First-principles data

Calculations on SrLaZnNbO6 [P1] with DFT (PBEsol) yield a formation energy from the elements of -2.82 eV per atom. Calculations on Sc3YAlN5 [I4mm] with RS-DDH yield a calculated smallest direct gap of 0.960 eV. With r2SCAN+SOC, we obtain for AgIn [Amm2] (remark: doubtful: it includes the strain energy of another functional's geometry) a formation energy from the elements of 0.00 eV per atom. With DFT-LDA, we obtain for Nb3AsP2 [P-6m2] a formation energy from the elements of -1.00 eV per atom. Calculations on CaAuP [P63/mmc] with BEEF-vdW yield a formation energy from the elements of -0.85 eV per atom. With DD-RSH-CAM, we obtain for rock-salt CaO [Fm-3m] (-0.8% biaxial strain in the (111) plane) a calculated E_gap of 7.15 eV. Experimentally, unstrained CaO (Fm-3m) has a band gap of 7.0 eV. Calculations on Pt3STe5 [R3] with DFT-LDA yield a DOS within ~0.4 eV of E_F of 0.382 states/eV per atom. With DFT (PBEsol), we obtain for GaBAs2 [P-4m2] (remark: without LO-TO splitting) a highest optical phonon frequency at Γ of 607 cm-1. With hybrid DFT (HSE06), we obtain for SrAg6F8 [R-3] (-3% uniaxial strain along [1-100]) a calculated smallest direct gap of 2.403 eV. Calculations on TiSe2 [Pbcn] (-1.6% biaxial strain in the (001) plane) with rMS-RPBEl yield an E_strained − E_unstrained of 4.316 meV/atom and a mean in-plane stress (negative in compression) of -1.735 GPa. With AM05, we obtain for Ba6HfO8 [Fm-3m] a cell volume per atom of 20.3 A^3/atom. With DFT (PBEsol), we obtain for In2AlP2Sb [Cm] (remark: without LO-TO splitting) a highest optical phonon frequency at Γ of 412 cm-1. Calculations on PtSeSO8 [Cm] (-0.8% biaxial strain in the (010) plane) with PET-OMat-S+D3(BJ) (machine-learned potential) (remark: without LO-TO splitting) yield a highest optical phonon frequency at Γ of 1271 cm-1. Calculations on CsRbCdCa2O4 [Cm] with DFT-LDA yield an average electron effective mass of 0.35 mₑ. Calculations on BaMgAg2Si [I-4m2] with PET-MAD-S 1.6 (machine-learned potential) yield a lowest zone-center optical phonon frequency (negative if imaginary) of 64.96 cm-1. With r2SCAN+D3(BJ), we obtain for scandium(III) sulfide (Sc2S3) [R-3] a calculated E_gap of 1.76 eV. Measurements on Sc2S3 (Fddd) find a band gap of 2.53 eV (powder, diffuse reflection spectroscopy). Calculations on tin carbide (SnC) [P42/mnm] with r2SCAN+D3(BJ)-ATM yield a lowest zone-center optical phonon frequency (negative if imaginary) of 47.83 cm-1. Calculations on CsRbCaThSe4 [P2/m] with DFT (PBEsol) yield a B_0 of 35 GPa. Calculations on Ag2AuSn2 [P3m1] (at 3 GPa) with WC yield a cell volume per atom of 20.9 A^3/atom. Calculations on SrRu2O6 [P-31m] (-4.5% biaxial strain in the (0001) plane) with PET-MAD-S 1.6+D3(BJ) (machine-learned potential) (remark: without LO-TO splitting) yield a highest optical phonon frequency at Γ of 604 cm-1. Experimentally, unstrained SrRu2O6 (layered hexagonal, Ru honeycomb, P-31m) has a highest zone-centre phonon of 632.5 cm⁻¹ (powder, 300 K, polarized Raman). Calculations on Mo5NbRh2 [P-4m2] with r2SCAN-L yield a DOS within ~0.2 eV of E_F of 1.279 states/eV per atom. Calculations on ordered Ta0.5Nb0.5Mo4 [Cmmm] (+2% biaxial strain in the (001) plane, other dimensions held) with r2SCAN+SOC (remark: doubtful) yield a DOS within ~0.2 eV of E_F of 0.455 states/eV per atom. Calculations on ordered Hf0.5Ti0.5SiS4 [I-4m2] (-0.75% uniaxial strain along [100]) with DFT (PBEsol) (remark: without LO-TO splitting) yield a highest optical phonon frequency at Γ of 600 cm-1. Calculations on SnPbS2 [R-3m] with MACE-MPA-0 (machine-learned potential) yield a formation energy from the elements of -0.47 eV per atom. With HSEsol, we obtain for NbTaRuC [P-6m2] a calculated E_gap of 0.00 eV. With SevenNet-l3i5 (machine-learned potential), we obtain for CdSn4Se5 [I4/m] (remark: doubtful: the cell's symmetry or starting geometry may have kept it from a lower structure) a lowest zone-center optical phonon frequency (negative if imaginary) of -44.83 cm-1. Calculations on HgCd5S3Se3 [P3m1] with WC (remark: without LO-TO splitting) yield a highest optical phonon frequency at Γ of 297 cm-1. Calculations on ordered Sn0.5Ge0.2Si0.3 [Imm2] with DFT (r2SCAN) yield a DOS within ~0.2 eV of E_F of 0.076 states/eV per atom. With DFT (PBEsol), we obtain for AlIn3P2AsSb [P1] (-1% uniaxial strain along [010]) a lowest zone-center optical phonon frequency (negative if imaginary) of 54.43 cm-1. Calculations on Ba2Zn3Si [P-6m2] with HISS+SOC yield a cell volume per atom of 28.3 A^3/atom. Calculations on VZrPtS6 [P3m1] (on the lattice of HfZrPtS6) with DFT-LDA yield a DOS within ~0.2 eV of E_F of 0.404 states/eV per atom, a spin polarisation of the electronic states near the Fermi level of 78.16 % and a max. atomic spin moment m_s of 1.145 Bohr magnetons. Calculations on ordered Mg0.5Cd0.25Hg0.25S0.5Se0.5 [Pmm2] (+1.5% biaxial strain in the (010) plane) with DFT (r2SCAN) (remark: without LO-TO splitting) yield a highest optical phonon frequency at Γ of 320 cm-1.